Computed values

Within r²SCAN, a (11-20)-oriented surface of YZnAsO [R-3m, rhombohedral] (9.8 Å thick) is found to have a γ_surf of 0.88 J m-2.
Within r²SCAN, Cl incorporated on the I sublattice (Cl_I) in RbH₂SeI [Pmma, orthorhombic] (with 12.5% chlorine) is found to have a calculated largest eigenvalue gap in the neighborhood of the Fermi level of 4.036 eV and a calculated energy separation between the highest filled and lowest empty states of 4.036 eV.
The (11-20) surface of Co2AgCu [R3m] (7.8 Å film) was studied in r²SCAN, where its work function φ equals 4.25 eV.
Within PBEsol, BaSrMn₂F₁₂ [R-3m, rhombohedral] is found to have a net magnetic moment μ of 0.38 μB per atom.
Within HSE06, Co5NiIn2 [I4/mmm] is found to have a D(E) averaged from about 0.4 eV below to about 0.4 eV above EF of 0.375 states/eV per atom, a spin polarization near the Fermi level of -30.71 % and a maximum site-projected spin moment of 1.757 μB.
Within LDA, the (11-20) surface of YAgOSe [R-3m] (3.9 Å film) (remark: doubtful: it includes the strain energy of another functional's geometry) is found to have a γ_surf of 0.76 J m-2.
Within r²SCAN, ordered Sn₀.₃₇₅Ge₀.₆₂₅ [P-43m, cubic] is found to have a unit cell dimension a of 6.020 Å, a calculated density of 5.475 g/cm³, a mean nearest-neighbour (NN) spacing of 2.559 Å and an avg. distance from Ge to its 4 NNs of 2.588 Å.
Within N12, a two-dimensional crystal of divanadium pentoxide (V₂O₅) [P2₁/c, monoclinic] (2-layer) (remark: doubtful) is found to have a hole effective mass (harmonic mean over directions) of 6.136 m_e.
Ga substituting for Ge (6-fold site) in Sn2Ge3STe4 [Cm] (1 in 9) was studied in HSE06, where its calculated largest eigenvalue gap in the neighborhood of the Fermi level equals 0.594 eV and its calculated energy separation between the highest filled and lowest empty states equals 0.000 eV.
Within PBEsol, NaBaBO₃ [C2/m, monoclinic] is found to have a bulk elastic modulus of 71 GPa.
Within HISS, Hf substituting for Zr (site 2 of 2) in Y4Zr3O12 [P-1] (1 in 6) is found to have a calculated largest eigenvalue gap in the neighborhood of the Fermi level of 6.763 eV and a calculated energy separation between the highest filled and lowest empty states of 6.763 eV.
Within r2SCAN+D3(BJ)-ATM, Ge incorporated on the N sublattice (Ge_N) (site 2 of 2) in calcium silicon nitride (CaSiN₂) [Pna2₁, orthorhombic] (sublattice concentration 1/16) (remark: doubtful: it includes the strain energy of another functional's geometry) is found to have a ΔE_sub of 5.73 eV.
Within HSE06, a (110)-oriented surface of TiNb₂Ru₃ [P4/mmm, tetragonal] (8.6 Å thick) is found to have a work function φ of 4.53 eV.
Within r²SCAN, a neutral Ag-on-Mg antisite (Ag_Mg) (site 2 of 2) in Mg₂Ag₃Cd₃ [P-6m2, hexagonal] (24-atom supercell) (remark: doubtful) is found to have a D(E) averaged from about 0.4 eV below to about 0.4 eV above EF of 0.268 states/eV per atom.
Within r²SCAN, As incorporated on the Se sublattice (As_Se) in a sheet of cobalt monoselenide (CoSe) (sublattice concentration 1/18) is found to have a ΔE_sub of 0.40 eV.
A neutral Ge-site vacancy (V_Ge) (site 4 of 8) in Ge₂Si [Cm, monoclinic] (72-atom simulation cell, Ge-rich chemical potentials) was studied in MS-PBEl (remark: doubtful: it includes the strain energy of another functional's geometry), where its ΔEf equals 2.90 eV.
The (001) surface of SrSeO3 [P21/m] (18.7 Å film) was studied in PBEsol, where its conduction band minimum below the vacuum level equals 2.05 eV.
PtSSe [C2/m, monoclinic] was studied in HSE12, where its calculated lowest direct band-gap energy E_dir equals 1.469 eV.
Within HSE06, InAl3PSb3 [Pmm2] is found to have a calculated largest eigenvalue gap in the neighborhood of the Fermi level of 1.117 eV and a calculated energy separation between the highest filled and lowest empty states of 1.117 eV.
Mg2NiIn8 [P4/mmm] was studied in r²SCAN, where its D(E) averaged from about 0.4 eV below to about 0.4 eV above EF equals 0.392 states/eV per atom.
Within AM05, the (110) surface of Sc2RuIn [P4/mmm] (9.2 Å film) is found to have a work function φ of 3.47 eV.
ScPd₆Sn₂ [P-62m, hexagonal] was studied in SCAN+rVV10 (remark: doubtful: it includes the strain energy of another functional's geometry), where its E_form equals -0.62 eV/atom.
Within HSE06, a (001)-oriented surface of TiCo [Cmcm, orthorhombic] (7.9 Å thick) is found to have a D(E) averaged from about 0.2 eV below to about 0.2 eV above EF of 0.385 states/eV per atom.
Al incorporated on the Sn sublattice (Al_Sn) in Cr3Si-type Mo₃Sn (sublattice concentration 1/8) was studied in r²SCAN, where its D(E) averaged from about 0.4 eV below to about 0.4 eV above EF equals 0.540 states/eV per atom.
Within HSEsol, a (11-20)-oriented surface of Sr₂ScBiO₆ [R-3, rhombohedral] (5.8 Å thick) is found to have a VBM depth below vacuum of 6.39 eV.
The (100) surface of Pt2Au3Ag2 [C2/m] (9.5 Å film) was studied in MACE-MPA-0 (machine-learned potential), where its γ_surf equals 1.08 J m-2.
Within r²SCAN, a (100)-oriented surface of Y₂Ag₂Sn [P4/mbm, tetragonal] (11.4 Å thick) is found to have a D(E) averaged from about 0.2 eV below to about 0.2 eV above EF of 0.728 states/eV per atom.
Within PBEsol, CrIr [P-6m2, hexagonal] is found to have a D(E) averaged from about 0.4 eV below to about 0.4 eV above EF of 0.922 states/eV per atom.
Within r²SCAN, ordered PuSb₀.₇₅P₀.₂₅ [Pm-3m, cubic] is found to have a D(E) averaged from about 0.4 eV below to about 0.4 eV above EF of 1.281 states/eV per atom, a spin polarization near the Fermi level of 96.08 %, a maximum site-projected spin moment of 5.112 μB and an enthalpy of mixing ΔH_mix from the Fm-3m end members PuSb and PuP of 52.32 meV per atom.
Within vdW-DF2, Sn incorporated on the Ga sublattice (Sn_Ga) in TaMn₂Ga [P4/mmm, tetragonal] (sublattice concentration 1/8) (remark: doubtful: the result may owe much to the strain of another method's geometry) is found to have a D(E) averaged from about 0.4 eV below to about 0.4 eV above EF of 0.782 states/eV per atom, a spin polarization near the Fermi level of -54.41 %, a net spin magnetisation per cell of 15.78 μB and a maximum site-projected spin moment of 1.272 μB.
Within LAK, NbPd3 [P63/mmc] is found to have a volume of 16.3 Å³ per atom. In experiments on NbPd3 (I4/mmm), the volume is 15.01 Å³/atom (diffraction).
A neutral vanadium-site vacancy (v_V) (6-fold site) in V₅GaGe₂ [C2/c, monoclinic] (supercell size: 32 atoms, reference: pure elements) was studied in SG4 (remark: doubtful: it includes the strain energy of another functional's geometry), where its ΔEf equals 2.64 eV.